Within r2SCAN, the (100) face of tetragonal GdPd$_{5}$Al$_{2}$ (I4/mmm) is found to have an electron work function of 4.27 eV.
Within AMSET without the carriers' screening of phonons (r²SCAN's bands fitted to HSE06's, with spin-orbit coupling), orthorhombic Tl$_{2}$Cu$_{2}$SnS$_{4}$ (Ibam) is found to have an AMSET electron drift mobility at T = 900 K of 9 cm²/Vs, a (S²σ)_max (n-type, T = 900 K, AMSET) of 2.9 μW/(cm K²), a Seebeck coefficient calculated with AMSET at 900 K and an electron concentration of 10¹⁹ cm⁻³ of -328 μV K⁻¹, a maximum figure of merit zT under electron doping at 900 K using an assumed lattice thermal conductivity of 0.22, an AMSET electron mobility along the second-best axis at 900 K of 8 cm²/Vs and an electron POP scattering rate at 900 K (undoped crystal) of 448.0 per ps.
monoclinic Sc$_{3}$Te$_{2}$S$_{2}$ (C2/m) was studied in r2SCAN, where its bulk modulus equals 60 GPa.
Within r2SCAN, the (312) face of tetragonal Ti$_{2}$Si (I4/mcm) is found to have a surface energy per unit area of 2.35 J/m^2.
Within r2SCAN, Na5Gd4Si4O16F (I-4) is found to have a theoretical density of 5.06 g cm⁻³, a decomposition energy (negative if stable) of -6 meV atom⁻¹ and a cohesive energy of 6.04 eV per atom.
monoclinic ThTi$_{2}$O$_{6}$ (C2/c) was studied in HSE06, where its calculated E$_{g}$^dir equals 5.06 eV.
tetragonal Pt$_{5}$Se$_{4}$ (I4/m) was studied in G₀W₀@r²SCAN, where its G0W0 electron lifetime at 2 eV equals 5.3 fs, its single-shot GW inelastic MFP of excited electrons at 2 eV equals 1.6 nm, its single-shot GW inelastic MFP of excited electrons at 5 eV equals 1.3 nm, its G0W0 hole lifetime at 2 eV equals 5.0 fs and its hole λ$_{inel}$ (2 eV, G₀W₀) equals 0.8 nm.
Li4GeO4 (Cmcm) was studied in r2SCAN, where its V/N equals 9.5 A^3/atom. When Li4GeO4 (Cmcm) is measured, the volume is 9.60 Å³/atom (diffraction).
Within r2SCAN, Zr4CoAg (P4/mmm) is found to have a bulk modulus of 111 GPa.
The (331) surface of TiFeSb (F-43m) was studied in r²SCAN+rVV10, where its surface energy per unit area equals 1.85 J/m^2.
Within r2SCAN, hexagonal LiYSn (P$\bar{6}$2m) is found to have a calculated VBM–CBM gap of 0.00 eV.
Within r2SCAN, orthorhombic Ca$_{2}$IrO$_{5}$ (Pnma) is found to have a V/N of 12.5 A^3/atom.
Within r²SCAN+rVV10, orthorhombic SiAs$_{2}$ (Pbam) is found to have a theoretical density of 4.23 g cm⁻³, a decomposition energy (negative if stable) of -29 meV atom⁻¹ and a cohesive energy of 3.75 eV per atom. When SiAs2 (Pbam) is measured, the density is 4.3 g/cm³.
orthorhombic Cu$_{2}$CdSiTe$_{4}$ (Pmn2$_{1}$) was studied in TASK, where its calculated energy difference ΔE$_{g}$ between the smallest direct and fundamental band gaps in TASK equals 0.00 eV.
Within r2SCAN, La2C3 (I-43d) is found to have a V/N of 17.2 A^3/atom. In the lab, it shows a volume of 17.14 Å³/atom (diffraction).
The (010) face of monoclinic As$_{2}$Se$_{3}$ (P2$_{1}$/c) was studied in r²SCAN+rVV10, where its ionization potential equals 5.52 eV.